Computed values

r²SCAN+SOC run on BiO2Y2 (I4/mmm, #139), +4.5% uniaxial strain along [100] finished: electronic density of states near the Fermi level (within about 0.2 eV) = 0.133 states/eV per atom, σ_uniaxial (tensile > 0) = 4.091 GPa
HSE06 run on SnGeSi4 (P3m1), at 4 GPa finished: theoretical direct band gap = 1.016 eV
rigid-ion Morse (force field) run on CaO8Sc4Sr (F-43m, #216) finished: lowest q = 0 optical phonon frequency ν_opt (minus sign if imaginary) = 151.2 cm-1
rVV10 run on Al2CaS4 (R-3m, #166), +1.5% shear strain between [1-100] and [0001] finished: lowest q = 0 optical phonon frequency ν_opt (minus sign if imaginary) = 56.03 cm-1
PET-OMAD-S (machine-learned potential) run on GeNb2Si3W2 (Pm, #6) finished: volume = 16 Å³ per atom
PBEsol run on CaZn2As2 (P-3m1), -1% biaxial strain in the (0001) plane finished: lowest q = 0 optical phonon frequency ν_opt (minus sign if imaginary) = 64.70 cm-1, mean κ_lat (T = 300 K) = 4.771 W/(m K), in-plane (⊥ c) lattice thermal conductivity at 300 K = 5.555 W/(m K), κL along the c axis at 300 K = 3.202 W/(m K), mean phonon thermal conductivity κph at 300 K, excluding phonon-isotope scattering = 4.819 W/(m K)
LDA run on C (Fd-3m, #227), +3.38% shear strain between [001] and [110] finished: energy difference ΔE with respect to the unstrained lattice = 11.65 meV atom⁻¹, shear stress σs = 20.05 GPa
optB88-vdW run on LiCuZnSnS2Se2 (P1) finished: conduction-band effective mass = 0.11 mₑ
LDA run on B3CZr4 (P2/m, #10) (remark: doubtful: it includes the strain energy of another functional's geometry) finished: E_f = -0.5 eV per atom
PBEsol run on LaNiPdTi2 (I4mm, #107) finished: E_f = -0.3 eV per atom
HSE06 run on GaPtScY (Amm2, #38) finished: E_f = -1.0 eV per atom
HSE06 run on Cs2I4Se (I4/mmm, #139) finished: volume = 54 Å³ per atom
r2SCAN run on CrIr2Zn (Cmmm, #65) finished: volume = 13 Å³ per atom
mTASK run on Al2CaO6Ti (R-3, #148) finished: theoretical band gap = 4.5 eV
PET-OMAD-S (machine-learned potential) run on Ca2O3S3ScW (P1, #1) finished: GH = 27.44 GPa, Young's modulus E in the Hill approximation = 73.11 GPa, polycrystalline Poisson's ratio ν (Hill average) = 0.332, polycrystalline longitudinal sound velocity = 4.930 km/s, isotropic aggregate VS = 2.471 km/s, Debye temperature derived from elastic moduli = 322.5 K
PBEsol run on Cs3ReO4 (I-42m) finished: E_f = -1.7 eV per atom
SOGGA run on CuTiZn (P4mm, #99) finished: electronic density of states near the Fermi level (within about 0.2 eV) = 0.895 states/eV per atom
SCAN run on Al2AsSb (P-4m2, #115) finished: conduction-band effective mass = 0.17 mₑ
HSE06 run on CuNiV2 (P4/mmm, #123) finished: theoretical band gap = 0.0 eV
PBEsol run on La2O6PbSn (R3, #146) finished: K0 = 96 GPa
PBEsol run on AuGeSb (P2_13, #198) finished: volume = 22 Å³ per atom
PBEsol run on BiNa2O6Ta (R3, #146), +0.8% biaxial strain in the (0001) plane (remark: without LO-TO splitting) finished: maximum zone-center phonon frequency (no LO-TO splitting) = 794 cm-1
B1WC run on Ag2GeSTe2 (Cmc2_1, #36), at 3 GPa finished: theoretical band gap = 0.9 eV
PET-OMat-S (machine-learned potential) run on YVB4 (P6/mmm) finished: K0 = 195 GPa
PBEsol run on KBe2BO3F2 (R32), -1.5% biaxial strain in the (10-10) plane finished: energy difference ΔE with respect to the unstrained lattice = 2.178 meV atom⁻¹, average in-plane stress (σxx + σyy)/2 (tensile > 0) = -1.980 GPa
PET-OMat-S (machine-learned potential) run on AlCu7 (Fm-3m, #225) finished: E_f = -0.1 eV per atom
rev-vdW-DF2 run on Cl2PtS2 (C2/m, #12), +2.4% uniaxial strain along [010] finished: lowest q = 0 optical phonon frequency ν_opt (minus sign if imaginary) = 99.80 cm-1
AM05 run on N4Zr3 (R-3m, #166) finished: volume = 12 Å³ per atom [measured: N4Zr3 (I-43d): volume = 10.94 Å³/atom (diffraction)]
MACE-MPA-0 (machine-learned potential) run on C4Hf2NbTa (Pmm2, #25) finished: E_f = -0.8 eV per atom
r2SCAN run on Cs2Li2Te4Ti (C222, #21) finished: lowest q = 0 optical phonon frequency ν_opt (minus sign if imaginary) = 25.46 cm-1, mean high-frequency relative permittivity = 4.592, direction-averaged n(0) = 2.143
PBEsol run on Pb3SeSnTe3 (P4/mmm, #123), +2% biaxial strain in the (001) plane finished: lowest q = 0 optical phonon frequency ν_opt (minus sign if imaginary) = -50.87 cm-1
PBEsol run on K4Pd2SeTe3 (Cm, #8) finished: volume = 30 Å³ per atom